Simulation summary

We ran GGA-PBEsol on Hf2Nb2WC5 in R3m (R3m order with 10% unlike pairs) and found that its electronic density of states near the Fermi level (within about 0.4 eV) is 0.308 states/eV per atom and its total energy with respect to the R3m configuration with 20% unlike-atom pairs is 20.09 meV atom⁻¹. We ran GGA-PBEsol on Ag2GeSSe2 in Cmc21 and found that its electronic density of states near the Fermi level (within about 0.4 eV) is 0.107 states/eV per atom. When NbB2F8 in C2/m (on the lattice of VB2F8) is calculated with OFR2, the electronic density of states near the Fermi level (within about 0.4 eV) is 0.688 states/eV per atom. When AgInSe₂ in R3m is calculated with OFR2, the electronic density of states near the Fermi level (within about 0.4 eV) is 0.163 states/eV per atom. When ScNb₂O₆ in P2₁ (+2% [100] uniaxial strain) is calculated with SOGGA, the electronic density of states near the Fermi level (within about 0.4 eV) is 0.405 states/eV per atom. When RbPdAu₃C₆N₆ in P312 (in the unit cell of KPdAu₃C₆N₆) is calculated with GGA-PBEsol (remark: doubtful: the average over energy may be far from the value at the Fermi level itself, and can even change the other way), the electronic density of states near the Fermi level (within about 0.4 eV) is 0.329 states/eV per atom. We ran HSE on FeRuZn₆ in Cmcm (under +0.75% shear between [010] and [001]) and found that its electronic density of states near the Fermi level (within about 0.4 eV) is 0.159 states/eV per atom and its maximum local spin moment is 2.761 μ_B. We ran mBEEF on ScCo₂C in P6₂22 and found that its electronic density of states near the Fermi level (within about 0.4 eV) is 0.789 states/eV per atom. When UIr in P2₁/c (+1.5% [010] uniaxial strain) is calculated with optPBE-vdW, the electronic density of states near the Fermi level (within about 0.4 eV) is 2.435 states/eV per atom, the spin polarization P close to the Fermi level is 44.99 % and the maximum local spin moment is 1.413 μ_B. Experiment gives unstrained UIr (P21/c) an ordered moment of 0.6 μB (for U). We ran HSE on Nb4Ru4CN3 in I4mm and found that its electronic density of states near the Fermi level (within about 0.4 eV) is 0.356 states/eV per atom. When TaRh in Pmma is calculated with optB88-vdW, the electronic density of states near the Fermi level (within about 0.4 eV) is 0.831 states/eV per atom. When InSnBi in Pnma is calculated with HSE, the electronic density of states near the Fermi level (within about 0.4 eV) is 0.472 states/eV per atom.